Band gap: calculated and measured

KVO3 (Pbcm): calculated: HSE06 4.65 eV; DD-r2SCANH 6.19 eV; GW (G0W0@r2SCAN) 5.56 eV; r2SCAN 3.42 eV; PBE0 5.56 eV; LDA 3.03 eV; GW (G0W0@HSE06) 5.89 eV; PBEsol 3.05 eV | experiment: 3.1 eV (powder, 295 K, diffuse reflectance)
NaC3H2O3N3·H2O (P-1): calculated: RPBE+D3 4.68 eV; PBE+D3(BJ) 4.58 eV; r2SCAN+D3(BJ) 5.07 eV; HSE06 6.09 eV; HSE06@PBE 6.23 eV; r2SCAN+rVV10 5.16 eV | experiment: 5.06 eV (optical gap, powder, UV/Vis absorption edge)
Ca2FeReO6 (P21/c): calculated: PBE 0.00 eV; r2SCAN+U 0.14 eV; r2SCAN 0.00 eV; HSE06 0.55 eV; vdW-DF2 0.00 eV | experiment: 0.05 eV (monoclinic double perovskite, approximate, below 150 K, photoelectron spectroscopy)
Tl2TeBr6 (P4/mnc): calculated: r2SCAN 2.32 eV; revTPSS 2.22 eV; HSE06 2.63 eV; rev-vdW-DF2 1.95 eV; LDA 1.84 eV; MS2 2.26 eV; LC-ωPBE, on the r2SCAN+rVV10 structure 6.72 eV; PBEsol 2.00 eV | experiment: 2.06 eV (optical gap, optical)
pyrite RuS2 (Pa-3): calculated: QSGW with the vertex 1.76 eV; HSE06+D3 1.88 eV | experiment: 1.3 eV; 1.4 eV
Ca2Al2SiO7 (P-421m): calculated: HSE06 6.09 eV; r2SCAN 5.08 eV | experiment: 5.74 eV (optical gap, tetragonal, powder, host absorption edge, undoped, diffuse reflectance)
stannite Cu2MnSnS4 (I-42m): calculated: PBE 0.00 eV; r2SCAN+U 1.00 eV; BEEF-vdW 0.00 eV; PBEsol 0.00 eV; HSE06 1.34 eV; LDA 0.00 eV; r2SCAN 0.42 eV; PBEsol+DMFT 0.63 eV | experiment: 1.59 eV (stannite, direct)
Cu2Nb8O21 (C2/m): calculated: HSE06 2.11 eV; r2SCAN 1.04 eV; r2SCAN+rVV10 1.05 eV | experiment: 1.65 eV (powder, UV-vis diffuse reflectance)